Simulation summary

ordered GaP0.5Sb0.5(11-20) (space group No. 160) (6.2 Å film) was studied in DFT-PBE, where its ionization potential (IP) equals 4.91 eV.

In experiments on GaTe (C2/m), the volume is 29.94 Å³/atom (diffraction). Within PBE+D3(BJ), hexagonal GaTe (space group P63/mmc) is found to have a V/N of 29.9 Å3/atom.

Within DFT-PBEsol, a two-dimensional crystal of In3Ga3SeS2Te3 (remark: doubtful) is found to have an ionization potential (IP) of 4.68 eV.

Within MACE-MPA-0 (machine-learned potential), CeCu2Ge2(100) (space group No. 139) (8.2 Å film) is found to have an E_surf of 1.29 J m-2.